Calculated properties

formula  symmetry  system  functional  remark  result  expt.
β-quartz SiO2  -  -  PBE+D3  doubtful  hole effective mass (harmonic mean over directions) 2.822 m_e  -
MnFeNi6  Cmmm  +3% biaxial strain in the (001) plane  PBEsol  -  computed band gap 0.00 eV  -
SiSe2  P-3m1  -  PBEsol+D3  -  volume 20.6 Å³ per atom  SiSe2 (Ibam): volume = 28.25 Å³/atom (diffraction)
cubic Cd3MnO4  Pm-3m  -  PBE  not the ground state  total DOS at the Fermi energy 0.113 states/eV per atom; spin polarization near EF 86.30 %; largest on-site spin moment 4.466 μB  -
monoclinic AlSc3InN5  Cm  -  HSEsol  -  computed smallest valence-to-conduction band gap at the same k-point 2.612 eV  -
SnSi4C  P3m1  -1.6% biaxial strain in the (0001) plane  SCAN  -  electronic DOS in a window of about ±0.2 eV centered on the Fermi energy 0.215 states/eV per atom  -
tetragonal PNbS4  I-4  -2% biaxial strain in the (001) plane  SevenNet-l3i5 (machine-learned potential)  without LO-TO splitting  highest phonon wavenumber at q = 0 (without LO–TO splitting) 397 cm^-1  -
Hf3Zr2S10  C2/m  +2% uniaxial strain along [010]  PBE+D3(BJ)  -  computed smallest valence-to-conduction band gap at the same k-point 0.937 eV  -
B1 GaP  -  at 1.5 GPa  revTPSS  -  electronic DOS in a window of about ±0.2 eV centered on the Fermi energy 0.517 states/eV per atom; mean Fermi speed 8.274 10⁵ m/s  -
monoclinic MnCdSe2  Pm  -  PBE0  -  magnetic moment 0.00 μ_B/atom  -
Ni4AgCuSn2  R-3m  -0.75% biaxial strain in the (10-10) plane  PBEsol  -  computed band gap 0.00 eV  -
PbBr2  -  isolated sheet, +4.8% biaxial strain in its plane  revPBE  -  computed smallest valence-to-conduction band gap at the same k-point 3.299 eV  -